SbSe2Tl in #6
functional: HSE
calculated direct band gap: 0.84 eV
experiment: SbSe2Tl (monoclinic, P21): band gap = 0.82 eV (single crystal)

AlCuS2 in #156
functional: HSE
calculated direct band gap: 2.78 eV
experiment: AlCuS2 (chalcopyrite, I-42d): band gap = 3.5 eV (direct)

Ag2O4W in #8
functional: HSE
calculated direct band gap: 2.26 eV
volumetric mass density: 7.59 g/cm³
experiment: Ag2O4W (Fd-3m): band gap = 3.21 eV (powder, diffuse reflectance); Ag2O4W (high-temperature, Pnn2): density = 7.88 g/cm³

Li2Mn3Te4 in I-42m
functional: r2SCAN+rVV10
calculated direct band gap: 1.90 eV

K4O3Pb in #4
functional: HSE
calculated direct band gap: 3.25 eV

Ba2Bi2Cd in #72
functional: GGA-PBE
calculated direct band gap: 0.36 eV

CuNiO6Se2 in #14
functional: r2SCAN+U
calculated direct band gap: 1.19 eV

BiO2Tl in #82
functional: HSE
calculated direct band gap: 2.84 eV

F7LaNb in #59
functional: HSE
calculated direct band gap: 2.28 eV

CuLiO4Rb4 in #12
functional: HSE
calculated direct band gap: 2.85 eV

Li2Ni3F12 in Cmm2
functional: r²SCAN
calculated direct band gap: 0.66 eV

Li2TlAgF6 in R-3
functional: r²SCAN
calculated direct band gap: 0.82 eV